First-principles data

DFT-PBEsol gives a (001) slab of Ir2O2F3 [C2/c] (8.1-Å-thick slab) an average DOS within approximately ±0.2 eV of the Fermi level of 0.686 states/eV per atom.
DFT-PBEsol predicts that a neutral Ru vacancy (site 1 of 3) in Sc4VRu5 [P4/mmm] (40-atom cell) has an average DOS within approximately ±0.4 eV of the Fermi level of 0.655 states/eV per atom.
PET-OMat-S (machine-learned potential) predicts that Al10Pb2Ga13N25 [P1] (mid pair) has a pairwise interaction energy ΔE_int (positive = repulsive) of 0.661 eV.
rMS-RPBEl gives Mo5Nb4 [I4/mmm] an average DOS within approximately ±0.4 eV of the Fermi level of 0.640 states/eV per atom.
DFT-r2SCAN predicts that an isolated sheet of Nb2PdS6 [C2/m] (1 monolayer) (remark: doubtful: it includes the strain energy of another functional's geometry) has a formation enthalpy of -0.92 eV/atom.
PET-OMAD-S (machine-learned potential) gives Ga3AlAg4Mg4Ba4 [R3m] a formation enthalpy of -0.22 eV/atom.
HISS predicts that a (110) slab of Mg4Sr [I4/m] (20.3-Å-thick slab) has a calculated band gap of 0.00 eV.
DFT-PBEsol predicts that Ge_O (next to 2 Mg and 2 Mo) in majindeite (Mo3Mg2O8) (1 of 16 replaced) (remark: doubtful: the cell's symmetry or starting geometry may have kept it from a lower structure) has a substitution energy of 5.94 eV.
DFT-HSE06 predicts that chalcopyrite cadmium silicon arsenide [I-42d] has an atomic volume of 23.9 Å3/atom.
MS-PBEl gives a (010) slab of Zn4Pd3Mg2 [C2/m] (5.9-Å-thick slab) (remark: doubtful: it includes the strain energy of another functional's geometry) a surface formation energy of 1.26 J/m^2.
DFT-PBEsol predicts that the (100) surface of Ta4CS5 [C2/m] (21.9 Å film) has a surface formation energy of 0.36 J/m^2.
DFT-HSE06 predicts that a neutral Zr-on-Hf antisite in HfZr2MoN4 [P3m1] (32-atom cell, from the pure elements) (remark: doubtful: it includes the strain energy of another functional's geometry) has a defect formation energy of -0.21 eV.
HISS predicts that a (001) slab of zirconium ditelluride [C2/m] (14.5-Å-thick slab) has a WF of 4.59 eV.
r2SCAN+SOC predicts that a neutral Mg-on-Ga antisite in MgPt2Ga [P63/mmc] (32-atom cell, from the pure elements) (remark: doubtful: it includes the strain energy of another functional's geometry) has a defect formation energy of 0.17 eV.
DFT (LDA) gives V_Te^{×} in Rb2TeBr4I2 [I4/m] (supercell size: 36 atoms, reference: pure elements) (remark: doubtful: it includes the strain energy of another functional's geometry) a defect formation energy of 2.16 eV.
MACE-MPA-0 (machine-learned potential) predicts that the (110) surface of Heusler HfPd2Sn [Fm-3m] (4.6 Å film) has a surface formation energy of 1.04 J/m^2.
DFT-PBEsol predicts that Mg3Nb2O7F [Cm] (far pair) (remark: doubtful: the cells may differ in a second way, such as a distortion that only some of them made, so their differences needn't come from the stated change) has a pairwise interaction energy ΔE_int (positive = repulsive) of -0.079 eV.
LMBJ gives Sb substituting for As (site 4 of 4) in InGa6As7 [Imm2] (1 in 14) a calculated largest eigenvalue gap in the neighborhood of the Fermi level of 1.148 eV and a calculated highest occupied to lowest unoccupied eigenvalue gap of 1.148 eV.
DFT-r2SCAN gives a (11-20) slab of Cu4NaS4 [P-3m1] (5.6-Å-thick slab) a mean nearest-neighbour (NN) spacing of 2.231 angstrom, a z_max − z_min of the slab's atomic positions of 4.343 angstrom and a minimum distance between any two atoms of 2.036 angstrom.
DFT-PBEsol gives a (010) slab of LaSbP2 [Cm] (11.9-Å-thick slab) a CBM depth below vacuum of 4.23 eV.
MACE-MPA-0 (machine-learned potential) predicts that the (100) surface of Zn5S2SeTe2 [I-4m2] (8.1 Å film) has a surface formation energy of 0.23 J/m^2.
DFT-PBEsol gives Sn4PSe3 [I4/mmm] a lowest q = 0 optical phonon frequency ν_opt (minus sign if imaginary) of 39.26 cm⁻¹.
OFR2 predicts that Y5Ge3 [P6_3/mcm] has an average DOS within approximately ±0.4 eV of the Fermi level of 0.575 states/eV per atom.
DFT-PBEsol gives a thin (11-20)-oriented layer of Hf2YN3 (≈10-Å-thick layer with the outermost Y substituted by La, indices in the ordered crystal's lattice basis) a mean nearest-neighbour (NN) spacing of 2.197 angstrom, a thickness between the outermost atoms of 9.000 angstrom and a distance from a substituent to the closest unsubstituted atom of the slab of 2.556 angstrom.
DFT-PBEsol predicts that Zr2IrPtSi2 [Pmn21] has an average DOS within approximately ±0.4 eV of the Fermi level of 0.485 states/eV per atom.
DFT-PBEsol gives a (10-10) slab of FeTaGe [P-62m] (16.1-Å-thick slab) a net spin moment of 0.17 μ_B/atom.
DFT-HSE06 gives Zn_Cu in CuPdHf4 [Cmmm] (1 of 6 replaced) an average DOS within approximately ±0.4 eV of the Fermi level of 0.471 states/eV per atom.
SevenNet-l3i5 (machine-learned potential) gives AuRh3Mn4Sb4 [P-43m] an atomic volume of 19.7 Å3/atom.
HSE03 predicts that PtAgCu2 [I4/mmm] has an average DOS within approximately ±0.2 eV of the Fermi level of 0.201 states/eV per atom and an avg. Fermi velocity v_F of 11.52 10⁵ m/s.
OFR2 gives SnAg5Se6 [C2/m] an average DOS within approximately ±0.4 eV of the Fermi level of 0.423 states/eV per atom.
rMS-RPBEl predicts that a (100) slab of Cd2SSe [Pmmn] (3.9-Å-thick slab) has a CBM depth below vacuum of 3.90 eV.
GW (G0W0 from r2SCAN) gives a (10-11) slab of magnesium metagermanate ilmenite (8.2-Å-thick slab) a calculated min. direct gap of 5.496 eV. Experimentally, bulk MgGeO3 (Pbca) has an optical gap of 5.68 eV (polycrystal, 295 K, diffuse reflectance).